Computed values

compound & space group & system & theory & volume [Å³ per atom] & measured \\
\hline
Ti2PbSrO6 & Amm2 & -2% (001) biaxial strain & SevenNet-l3i5+D3(BJ) (machine-learned potential) & 12.5 & - \\
VNb & Cmmm & +1.2% (010) biaxial strain & PBEsol & 15.5 & - \\
AlAgTe2 & Pm & +3% uniaxial deformation along [100] & PET-OMat-S (machine-learned potential) & 28.8 & unstrained AlAgTe2 (I-42d): volume 29.31 Å³/atom (diffraction) \\
MoW2GeSi5 & Fmm2 & - & PET-OMAD-S (machine-learned potential) & 13.6 & - \\
HInO2 & Pmn21 & -2.4% (001) biaxial strain & r2SCAN+D4 & 9.7 & unstrained HInO2 (Pmn21): volume 9.80 Å³/atom (diffraction) \\
VCo3PO8 & C2/m & - & PBE+U & 10.9 & - \\
AlGaP2 & P-4m2 & - & revPBE & 21.4 & - \\
Ga2AlAs3 & Imm2 & +0.8% biaxial strain in the (001) plane & GFN1-xTB (tight binding) & 23.4 & - \\
18H-SiC & - & +1% (11-20) biaxial strain & Tersoff (force field) & 10.3 & unstrained SiC (R3m): volume 10.35 Å³/atom (diffraction) \\
PdCs2C2 & P-3m1 & - & r2SCAN & 29.5 & volume 29.02 Å³/atom (diffraction) \\
Pb4HgPt & I422 & - & revTPSS & 25.4 & - \\
Tm3Ni4Ge4 & Immm & - & PBE & 16.9 & - \\